PBE+U predicts that In₄RhGd (space group Pmma) has a ΔE_f of -0.4 eV/atom. GFN1-xTB (tight binding) predicts that Ge₂Si (space group I4̄m2) ((001) in-plane biaxial strain of +1%) (remark: without LO-TO splitting) has a highest Γ-point phonon frequency of 319 1/cm. DFT-PBEsol gives ReO3-type WO₃ (+1.6% [001] uniaxial strain) an energy difference ΔE with respect to the unstrained lattice of 6.481 meV atom⁻¹ and a uniaxial stress (+ tensile, − compressive) of 9.548 GPa. PET-OMat-S (machine-learned potential) gives ordered LaPd₂Ga₁.₅Al₁.₅ (space group P6/mmm) (remark: without LO-TO splitting) a highest Γ-point phonon frequency of 394 1/cm. rev-vdW-DF2 gives GaSb-I a cell volume per atom of 30 Å³/atom. PET-OMat-S (machine-learned potential) gives ilmenite NbNaO₃ a cell volume per atom of 14 Å³/atom. In the lab, it shows a volume of 12.83 Å³/atom (diffraction). rev-vdW-DF2 gives Sc₂GeSb₂Se₇ (space group P3̄m1) ((0001) in-plane biaxial strain of +1.5%) a computed smallest valence-to-conduction band gap at the same k-point of 0.442 eV. DFT-PBEsol predicts that GaScO3 (space group Cm) has a computed bandgap energy of 2.8 eV. DFT-PBEsol gives KS (space group P6₃/mmc) a total (electronic + ionic) dielectric constant of 7. DFT-PBE predicts that Ni₄PdCo₂ (space group R3̄m) ((0001) in-plane biaxial strain of -1.2%) has a magnetic moment per atom of 0.9 μB per atom. DFT-PBEsol gives ReVTa (space group Imma) (+1% [001] uniaxial strain) an electronic DOS in a window of about ±0.2 eV centered on the Fermi energy of 0.909 states/eV per atom, an energy difference ΔE with respect to the unstrained lattice of 0.928 meV atom⁻¹ and a uniaxial stress (+ tensile, − compressive) of 1.806 GPa. DFT-HSE06 predicts that ordered In₀.₁₂₅Ga₀.₈₇₅P₀.₁₂₅As₀.₈₇₅ (space group Cm) ((001) in-plane biaxial strain of +3%) (remark: doubtful: the step to a band edge, which was taken from another method's bands, may not hold here) has a computed smallest valence-to-conduction band gap at the same k-point of 0.283 eV.